Computed values

AM05 predicts that SiZr2N [Immm, orthorhombic] has a theoretical energy gap of 0.0 eV. AM05 gives Zn7HgSe7Te [P3m1, trigonal] (+1% axial strain in the [0001] direction) a theoretical lowest direct bandgap of 0.223 eV. DFT-PBEsol gives Ag2SnS2Te [Imm2, orthorhombic] a heat of formation of -0.2 eV atom⁻¹. DFT-PBEsol predicts that famatinite-type In3GaAs4 [I-42m, tetragonal] (+3% axial strain in the [001] direction) has a theoretical energy gap of 0.0 eV. In the lab, unstrained In3GaAs4 (alloy, F-43m) shows a band gap of 0.57 eV (13 K, photoluminescence). HSEsol gives BaCu2O2 [I4_1/amd, tetragonal] (under biaxial strain of +1.5% in the (110) plane) a theoretical energy gap of 2.7 eV. DFT-PBEsol predicts that Ca2Co3NiSi4 [C222, orthorhombic] (in the unit cell of Yb2Co3NiSi4) (remark: doubtful) has a DOS near E_F (about ±0.2 eV) of 0.519 states/eV per atom. DFT-r2SCAN gives Ga2Al6N6AsP [Cm, monoclinic] a min. P–1NN distance of 2.228 angstrom and a longest P–X distance (X = first-shell neighbor) of 2.286 angstrom. DFT-r2SCAN gives B2 PuS a bulk modulus K of 90 GPa. In experiments on PuS (Fm-3m), the bulk modulus is 119 GPa. DFT-r2SCAN predicts that In5P3Sb2 [Imm2, orthorhombic] (under biaxial strain of +1.5% in the (001) plane) has a ΔE vs. the undeformed cell of 3.037 meV atom⁻¹ and an average of the two in-plane principal stresses (tension taken as positive) of 1.109 GPa. DFT-r2SCAN gives Al2NbVO8 [Pmma, orthorhombic] a harmonic average of the effective mass of holes over crystal directions of 1.596 m₀. PBEsol+D3 gives N [P63/mmc] (+2% biaxial strain in the (0001) plane, other dimensions held) an electron band mass of 1.88 m₀. DFT-r2SCAN predicts that CoPd2PtS6 [R-3] (on the lattice of CoPd2PtSe6) has an average nearest-neighbour interatomic distance of 2.418 angstrom and an average S-site bond length (4 nearest neighbors) of 2.475 angstrom.